Calculated properties

Crystal  Space group  System  Theory  Remark  Result  measured
trigonal NbW$_2$VS$_8$  P3m1  neutral S-on-W antisite defect (site 2 of 2), 36-atom supercell  PBE+D3(BJ)  -  mean outward shift of the defect site's first shell of neighbours 0.058 Å; largest shift of a host atom 0.103 Å  -
In3PAsSb  -  (100) film, about 9 Å thick ({100} on the underlying tetragonal axes)  HSE06@PBE  -  electron affinity 3.9 eV  -
rhombohedral TaVC$_2$  R-3m  Mo atom occupying a vanadium lattice site, 14.3% Mo doping  GGA-PBE  -  density of states within about 0.4 eV of the Fermi level 0.433 states/eV per atom  -
rhombohedral In$_5$As$_2$Sb$_3$ (11-20)  R3m  4.5 Å thick  PET-OMat-S (machine-learned potential)  -  surface energy 0.3 J/m²  -
Mn  Fm-3m  (001) surface, 3.5 Å film  DFT-LDA  doubtful  density of states within about 0.2 eV of the Fermi level 1.794 states/eV per atom  -
ZnSe  -  -  PET-MAD-S 1.6 (machine-learned potential)  -  volume 23 Å³ per atom  volume = 22.76 Å³/atom (diffraction)
Sc3Zn2InO8  Cm  neutral O vacancy (site 5 of 8), 28-atom cell, from the pure elements  GGA-PBEsol  -  formation energy 4.2 eV  -
tetragonal ZrO$_2$ (100)  P4$_2$/nmc  3.6 Å thick  PBE0@PBE  -  ionization energy 7.7 eV  -
rhombohedral BiLi$_2$AsO$_6$  R3  -  DFT-LDA  -  electron effective mass 0.45 electron masses  -
trigonal Sn$_2$CuAu  P-3m1  -  GGA-PBEsol  -  formation energy -0.2 eV per atom  -
C54 TiGe$_2$ (001)  -  10.9 Å thick  rev-vdW-DF2  -  work function 4.3 eV  -
rhombohedral ZrHfC$_2$  R-3m  Y atom occupying a Zr lattice site, +1% (0001) biaxial strain ({111} of the parent cubic lattice), 1 out of 8 replaced  AM05  -  density of states within about 0.4 eV of the Fermi level 0.175 states/eV per atom  -
Cu$_2$Co  -  film, in (001) orientation,, around 11 angstroms thick, outermost copper swapped out for nickel  GGA-PBEsol  -  density of states within about 0.2 eV of the Fermi level 1.140 states/eV per atom; spin polarisation near the Fermi level -72.31 %; largest spin moment on one atom 1.715 μB  -
orthorhombic GaCrS$_2$Br$_2$  Pmm2  nanosheet, layer count 1  GGA-PBEsol  -  ionization energy 5.8 eV  -
rhombohedral GaAl$_3$In$_4$O$_{12}$  R3  -  GGA-PBE  -  formation energy -2.1 eV per atom  -
hexagonal Laves phase Os$_2$Y  -  -  DFT-LDA  -  density of states within about 0.4 eV of the Fermi level 0.934 states/eV per atom  -